Computed values

sodalite-type aluminum phosphate [P$\bar{4}$3n, No. 218] was studied in G0W0 with the Bethe-Salpeter equation (from r²SCAN), where its calculated optical band gap (G0W0-BSE) equals 8.14 eV, its lowest direct excitonic transition energy from G₀W₀ and the Bethe–Salpeter equation equals 8.14 eV and its calculated electron–hole binding energy counted in the optical gap E$_{opt}$ equals 1.70 eV. In experiments on AlPO4 (phase not stated), the optical gap is 8.1 eV. Within G0W0 with the Bethe-Salpeter equation (from r²SCAN), Cs$_2$ScBr$_5$ [Cmcm, No. 63] is found to have a calculated optical band gap (G0W0-BSE) of 4.52 eV, a lowest direct excitonic transition energy from G₀W₀ and the Bethe–Salpeter equation of 4.56 eV and a calculated electron–hole binding energy counted in the optical gap E$_{opt}$ of 1.39 eV. Within G0W0 with the Bethe-Salpeter equation (from r²SCAN), rubidium trisulfide [Cmc2$_1$, No. 36] is found to have a calculated optical band gap (G0W0-BSE) of 2.44 eV, a lowest direct excitonic transition energy from G₀W₀ and the Bethe–Salpeter equation of 2.49 eV and a calculated electron–hole binding energy counted in the optical gap E$_{opt}$ of 0.94 eV. Within G0W0 with the Bethe-Salpeter equation (from r²SCAN), BaSrZrSnO$_6$ [F$\bar{4}$3m, No. 216] (remark: only a floor, since the binding energy is only a ceiling) is found to have a calculated optical band gap (G0W0-BSE) of 5.89 eV. Within G0W0 with the Bethe-Salpeter equation (from r²SCAN), LiF·2H$_2$O [I$\bar{4}$2d, No. 122] (remark: estimated for the indirect exciton, with the direct one at 9.25 eV) is found to have a calculated optical band gap (G0W0-BSE) of 8.99 eV. K$_2$ZrWN$_4$ [I$\bar{4}$, No. 82] was studied in G0W0 with the Bethe-Salpeter equation (from r²SCAN), where its calculated optical band gap (G0W0-BSE) equals 3.30 eV, its lowest direct excitonic transition energy from G₀W₀ and the Bethe–Salpeter equation equals 3.34 eV and its calculated electron–hole binding energy counted in the optical gap E$_{opt}$ equals 0.39 eV. Within G0W0 with the Wannier-Mott model (from r²SCAN), LiZn$_2$InSe$_4$ [P$\bar{4}$2m, No. 111] (remark: with the Wannier-Mott model standing in for that equation) is found to have a calculated optical band gap (G0W0-BSE) of 2.55 eV. Within G0W0 with the Bethe-Salpeter equation (from r²SCAN), dolomite-type MgCd(CO$_3$)$_2$ (remark: estimated for the indirect exciton, with the direct one at 6.07 eV) is found to have a calculated optical band gap (G0W0-BSE) of 5.28 eV. K$_2$MgGeS$_4$ [I$\bar{4}$2m, No. 121] was studied in G0W0 with the Bethe-Salpeter equation (from r²SCAN), where its calculated optical band gap (G0W0-BSE) equals 4.18 eV, its lowest direct excitonic transition energy from G₀W₀ and the Bethe–Salpeter equation equals 4.18 eV and its calculated electron–hole binding energy counted in the optical gap E$_{opt}$ equals 0.74 eV. KB(OH)4 [I41/a] was studied in G0W0 with the Bethe-Salpeter equation (from r²SCAN) (remark: estimated for the indirect exciton, with the direct one at 8.02 eV), where its calculated optical band gap (G0W0-BSE) equals 7.78 eV. Within G0W0 with the Bethe-Salpeter equation (from r²SCAN), Y(BH4)Br2 [C2/c] (remark: estimated for the indirect exciton, with the direct one at 5.29 eV) is found to have a calculated optical band gap (G0W0-BSE) of 5.13 eV. KAsO3 [Pbcm] was studied in G0W0 with the Bethe-Salpeter equation (from r²SCAN), where its calculated optical band gap (G0W0-BSE) equals 5.20 eV, its lowest direct excitonic transition energy from G₀W₀ and the Bethe–Salpeter equation equals 5.20 eV and its calculated electron–hole binding energy counted in the optical gap E$_{opt}$ equals 1.08 eV. Within G0W0 with the Bethe-Salpeter equation (from r²SCAN), potassium tantalate [Pm$\bar{3}$m, No. 221] (remark: estimated for the indirect exciton, with the direct one at 4.34 eV) is found to have a calculated optical band gap (G0W0-BSE) of 3.64 eV. In the lab, it shows a band gap of 3.6 eV (n-type). Within G0W0 with the Bethe-Salpeter equation (from r²SCAN), K$_2$HfS$_3$ [C2/c, No. 15] (remark: estimated for the indirect exciton, with the direct one at 3.67 eV) is found to have a calculated optical band gap (G0W0-BSE) of 3.57 eV. yttrium oxybromide [R$\bar{3}$m, No. 166] was studied in G0W0 with the Bethe-Salpeter equation (from r²SCAN) (remark: estimated for the indirect exciton, with the direct one at 5.74 eV), where its calculated optical band gap (G0W0-BSE) equals 5.50 eV. Within G0W0 with the Bethe-Salpeter equation (from r²SCAN), BaBeSiO$_4$ [P6$_3$, No. 173] (remark: estimated for the indirect exciton, with the direct one at 6.90 eV) is found to have a calculated optical band gap (G0W0-BSE) of 6.77 eV. CaHSBr [P6$_3$mc, No. 186] was studied in G0W0 with the Bethe-Salpeter equation (from r²SCAN), where its calculated optical band gap (G0W0-BSE) equals 5.74 eV, its lowest direct excitonic transition energy from G₀W₀ and the Bethe–Salpeter equation equals 5.74 eV and its calculated electron–hole binding energy counted in the optical gap E$_{opt}$ equals 1.02 eV. scheelite-type NH$_4$ReO$_4$ was studied in G0W0 with the Bethe-Salpeter equation (from r²SCAN), where its calculated optical band gap (G0W0-BSE) equals 4.42 eV, its lowest direct excitonic transition energy from G₀W₀ and the Bethe–Salpeter equation equals 4.42 eV and its calculated electron–hole binding energy counted in the optical gap E$_{opt}$ equals 2.84 eV. potassium calcium bromide [Pm$\bar{3}$m, No. 221] was studied in G0W0 with the Bethe-Salpeter equation (from r²SCAN) (remark: estimated for the indirect exciton, with the direct one at 6.36 eV), where its calculated optical band gap (G0W0-BSE) equals 6.03 eV. Within G0W0 with the Bethe-Salpeter equation (from r²SCAN), Ca$_2$PO$_3$N [Pnma, No. 62] is found to have a calculated optical band gap (G0W0-BSE) of 5.98 eV, a lowest direct excitonic transition energy from G₀W₀ and the Bethe–Salpeter equation of 5.98 eV and a calculated electron–hole binding energy counted in the optical gap E$_{opt}$ of 0.59 eV. Within G0W0 with the Bethe-Salpeter equation (from r²SCAN), GaBP2O8 [I-4] is found to have a calculated optical band gap (G0W0-BSE) of 8.12 eV, a lowest direct excitonic transition energy from G₀W₀ and the Bethe–Salpeter equation of 8.17 eV and a calculated electron–hole binding energy counted in the optical gap E$_{opt}$ of 1.20 eV. CaAlB$_3$O$_7$ [Cmme, No. 67] was studied in G0W0 with the Bethe-Salpeter equation (from r²SCAN), where its calculated optical band gap (G0W0-BSE) equals 8.01 eV, its lowest direct excitonic transition energy from G₀W₀ and the Bethe–Salpeter equation equals 8.01 eV and its calculated electron–hole binding energy counted in the optical gap E$_{opt}$ equals 0.79 eV. LuRhO3 [Pnma] was studied in G0W0 with the Bethe-Salpeter equation (from r²SCAN), where its calculated optical band gap (G0W0-BSE) equals 1.86 eV, its lowest direct excitonic transition energy from G₀W₀ and the Bethe–Salpeter equation equals 1.91 eV and its calculated electron–hole binding energy counted in the optical gap E$_{opt}$ equals 0.46 eV. Experimentally, LuRhO3 (Pnma) has a band gap of 2.2 eV (perovskite, approximate value). Within G0W0 with the Bethe-Salpeter equation (from r²SCAN), ilmenite-type magnesium metagermanate (remark: estimated for the indirect exciton, with the direct one at 6.70 eV) is found to have a calculated optical band gap (G0W0-BSE) of 6.57 eV. As measured, MgGeO3 (Pbca) has an optical gap of 5.68 eV (polycrystal, 295 K, diffuse reflectance). Cs$_2$(N$_3$)Br [P4/mbm, No. 127] was studied in G0W0 with the Bethe-Salpeter equation (from r²SCAN), where its calculated optical band gap (G0W0-BSE) equals 4.56 eV, its lowest direct excitonic transition energy from G₀W₀ and the Bethe–Salpeter equation equals 4.56 eV and its calculated electron–hole binding energy counted in the optical gap E$_{opt}$ equals 2.32 eV. Within G0W0 with the Bethe-Salpeter equation (from r²SCAN), Cs3Ca3H2Br7 [P4/mmm] is found to have a calculated optical band gap (G0W0-BSE) of 5.55 eV, a lowest direct excitonic transition energy from G₀W₀ and the Bethe–Salpeter equation of 5.55 eV and a calculated electron–hole binding energy counted in the optical gap E$_{opt}$ of 1.01 eV. Within G0W0 with the Bethe-Salpeter equation (from r²SCAN), BaH(NH$_2$) [P2$_1$/m, No. 11] is found to have a calculated optical band gap (G0W0-BSE) of 4.43 eV, a lowest direct excitonic transition energy from G₀W₀ and the Bethe–Salpeter equation of 4.43 eV and a calculated electron–hole binding energy counted in the optical gap E$_{opt}$ of 0.43 eV. Within G0W0 with the Bethe-Salpeter equation (from r²SCAN), RbScS2 [R-3m] (remark: estimated for the indirect exciton, with the direct one at 3.93 eV) is found to have a calculated optical band gap (G0W0-BSE) of 3.02 eV. Within G0W0 with the Wannier-Mott model (from r²SCAN), Li3AlP2 [Ibam] (remark: with the Wannier-Mott model standing in for that equation, estimated for the indirect exciton, with the direct one at 2.83 eV) is found to have a calculated optical band gap (G0W0-BSE) of 2.57 eV. In the lab, Li3AlP2 (orthorhombic, Cmce) shows a band gap of 2.75 eV (approximate value). Within G0W0 with the Bethe-Salpeter equation (from r²SCAN), K$_3$Ho(PO$_4$)$_2$ [P2$_1$/m, No. 11] (remark: 4f levels left out) is found to have a calculated optical band gap (G0W0-BSE) of 7.68 eV, a lowest direct excitonic transition energy from G₀W₀ and the Bethe–Salpeter equation of 7.74 eV and a calculated electron–hole binding energy counted in the optical gap E$_{opt}$ of 0.88 eV. cesium tribromide [Pnma, No. 62] was studied in G0W0 with the Bethe-Salpeter equation (from r²SCAN) (remark: estimated for the indirect exciton, with the direct one at 2.65 eV), where its calculated optical band gap (G0W0-BSE) equals 2.54 eV. Within G0W0 with the Bethe-Salpeter equation (from r²SCAN), cubic cesium strontium chloride (remark: estimated for the indirect exciton, with the direct one at 7.49 eV) is found to have a calculated optical band gap (G0W0-BSE) of 7.31 eV.